Calculated properties

Formula, Space group, Functional, Remark, Result, measured
NbRh2Pt6, "C2/m, no. 12", r2SCAN meta-GGA, -, net magnetization 0.088 T; spin polarization at the Fermi level -2 %, -
ZnCoON, "P4/nmm, no. 129", r2SCAN meta-GGA, -, total magnetic moment per atom 0.00 Bohr magnetons per atom, -
CaV2O6, "C2/m, no. 12", r2SCAN meta-GGA, -, bulk modulus K 62 GPa, "bulk modulus 49.1 GPa (powder, high-pressure synchrotron X-ray diffraction)"
Rb2AsHCl6, "Cm, no. 8", r²SCAN+rVV10, -, mean atoms-in-molecules (AIM) charge on Rb 0.88 e; mean atoms-in-molecules (AIM) charge on As 1.37 e; mean atoms-in-molecules (AIM) charge on H 0.42 e; mean atoms-in-molecules (AIM) charge on Cl -0.59 e, -
Sc5Rh3, "Cmmm, no. 65", r2SCAN meta-GGA, -, bare conduction-electron plasma energy Ep 3.08 eV; lowest bare plasma energy over all polarisations 2.40 eV; energy of the lowest-lying plasmon 11.19 eV; localised surface plasmon Q factor (−ε1/ε2) for 633 nm light 0.11; solar absorptance at zero transmittance 44 %; luminous transmittance T_lum for a 10 nm thin film 31 %, -
RbLaIn2Br6, "R3, no. 146", r²SCAN+rVV10, -, E_form -1.55 eV per atom, -
CaMg4S5, "C2/m, no. 12", r2SCAN meta-GGA, -, elastic tensor component C44 51.6 GPa; elastic tensor component C55 52.6 GPa; elastic tensor component C66 49.6 GPa; elastic tensor component C15 -0.5 GPa; elastic tensor component C25 0.2 GPa; elastic tensor component C35 -0.8 GPa, -
NpO2(SeO3), P21/m, r²SCAN+rVV10, -, E_form -2.07 eV per atom, -
LiLaOS, "P4/nmm, no. 129", HSE06 hybrid DFT, -, computed bandgap energy 4.17 eV, -
CeEuF6, "Fm-3m, no. 225", HSE06 hybrid DFT, -, computed bandgap energy 0.11 eV, -
Ba3Mo2O8, "C2, no. 5", r²SCAN+U, "Some of its fitted couplings may be false, so none of these values can be relied on", average molybdenum spin moment with its induced spin polarisation included 1 μB, -
Ti2CrIr2PdAl2, "P-4m2, no. 115", r2SCAN meta-GGA, -, bulk modulus K 197 GPa, -
BaFeCd2H8, "P-3m1, no. 164", r2SCAN meta-GGA, -, convex hull distance ΔE_hull 38 meV per atom; cohesive energy per atom 2.46 eV per atom; mass density 5.37 g/cm³, -
Sr2Zn5In, "Cmcm, no. 63", r2SCAN meta-GGA, -, shear modulus μ 24.7 GPa; Young modulus 63.2 GPa; ν 0.28; mass density 5.66 g/cm³; modulus of hydrostatic compression 47.0 GPa; universal anisotropy index A^U 0.17, -
WFeP8, "P-31c, no. 163", r2SCAN meta-GGA, -, worst-axis resistivity scaling figure of merit ρ0 × λ 84.2 ×10⁻¹⁶ Ω m², -
Hf2NbGa, "P4/mmm, no. 123", r2SCAN meta-GGA, "metallic, and in good metals electrons carry most of the heat", electron thermal conductivity ke at 300 K (WF law) 17 W/m·K; K/μ 2.88; longitudinal speed of sound 4.02 km/s; transverse sound velocity 1.96 km/s; average sound velocity 2.20 km/s; θD 245 K; minimum lattice thermal conductivity 0.62 W/m·K, -
LaNi2GeP, "I4mm, no. 107", r2SCAN meta-GGA, "metallic, and in good metals electrons carry most of the heat", K/μ 1.78; longitudinal speed of sound 5.30 km/s; transverse sound velocity 3.01 km/s; average sound velocity 3.34 km/s; θD 392 K; minimum lattice thermal conductivity 0.98 W/m·K, "LaNi2GeP (alloy, I4/mmm): Debye temperature 369 K (calorimetric, T^3 term of heat capacity)"
Y4MgV3O12, "P-1, no. 2", r²SCAN+U, -, total magnetic moment per atom 0.00 Bohr magnetons per atom, -
TiTa2B2, "P4/mbm, no. 127", r2SCAN meta-GGA, -, Ti 3d orbital occupancy per atom 2.9; mean energy of the filled titanium 3d states measured from the Fermi level -1.46 eV; Ta 5d orbital occupancy per atom 3.9; mean energy of the filled tantalum 5d states measured from the Fermi level -2.46 eV; B 2p orbital occupancy per atom 2.6; mean energy of the filled boron 2p states measured from the Fermi level -3.38 eV, -
Na4Sc3MoO8, "R-3m, no. 166", HSE06 hybrid DFT, -, computed bandgap energy 2.99 eV, -
HfTe, I41md, r2SCAN meta-GGA, -, ε2^inter(3 eV) 11; ε2^inter(5 eV) 12, -
Tl4Pu3ZrS8, R-3m, r²SCAN+rVV10, -, mean atoms-in-molecules (AIM) charge on Tl 0.60 e; mean atoms-in-molecules (AIM) charge on Pu 1.72 e; mean atoms-in-molecules (AIM) charge on Zr 2.12 e; mean atoms-in-molecules (AIM) charge on S -1.21 e, -
HfZrRh2, "Amm2, no. 38", r2SCAN meta-GGA, -, average volume per atom 17.8 Å³/atom, -
YScIr2, "Cmmm, no. 65", r2SCAN meta-GGA, -, worst-axis resistivity scaling figure of merit ρ0 × λ 24.6 ×10⁻¹⁶ Ω m², -
Li3In2(PO4)3, R-3, r2SCAN meta-GGA, -, E_form -2.38 eV per atom, -
K2LaAcO4, "P2/m, no. 10", r2SCAN meta-GGA, -, Ac 6d orbital occupancy per atom 1.1; centre of gravity of the occupied Ac 6d states with respect to the top of the valence band -1.49 eV; Ac 5f orbital occupancy per atom 0.5; centre of gravity of the occupied Ac 5f states with respect to the top of the valence band -0.95 eV; O 2p orbital occupancy per atom 4.9; centre of gravity of the occupied O 2p states with respect to the top of the valence band -1.05 eV, -
LaSnOS2, "P4/nmm, no. 129", r2SCAN meta-GGA, -, Sn 5p orbital occupancy per atom 1.4; mean energy of the filled tin 5p states measured from the Fermi level -3.59 eV; O 2p orbital occupancy per atom 4.6; mean energy of the filled oxygen 2p states measured from the Fermi level -2.40 eV; S 3p orbital occupancy per atom 4.6; mean energy of the filled sulfur 3p states measured from the Fermi level -2.59 eV, -
Mo5Ge3, I4/mcm, r2SCAN meta-GGA, -, worst-axis resistivity scaling figure of merit ρ0 × λ 18.9 ×10⁻¹⁶ Ω m², -
BaMgIn2Ga2, "P-3m1, no. 164", r2SCAN meta-GGA, -, Ba 5d contribution to N(EF) in states per eV per Ba atom 0.74; In 5s contribution to N(EF) in states per eV per In atom 0.086; In 5p contribution to N(EF) in states per eV per In atom 0.37; Ga 4s contribution to N(EF) in states per eV per Ga atom 0.081; Ga 4p contribution to N(EF) in states per eV per Ga atom 0.47, -
Sc3Zr3RuBi2, "P-62m, no. 189", r2SCAN meta-GGA, -, density of states at the Fermi level 1.11 per eV per atom, -
NbVW, "P4/nmm, no. 129", r2SCAN meta-GGA, -, spectral width of the hyperbolic regime 0.00 eV; mean interband ε″ (800–2500 nm) 49, -
C12H15ClO3S, "C2, no. 5", r²SCAN+rVV10, -, mean atoms-in-molecules (AIM) charge on C 0.13 e; mean atoms-in-molecules (AIM) charge on H 0.06 e; mean atoms-in-molecules (AIM) charge on O -1.18 e; mean atoms-in-molecules (AIM) charge on S 1.35 e; mean atoms-in-molecules (AIM) charge on Cl -0.28 e, -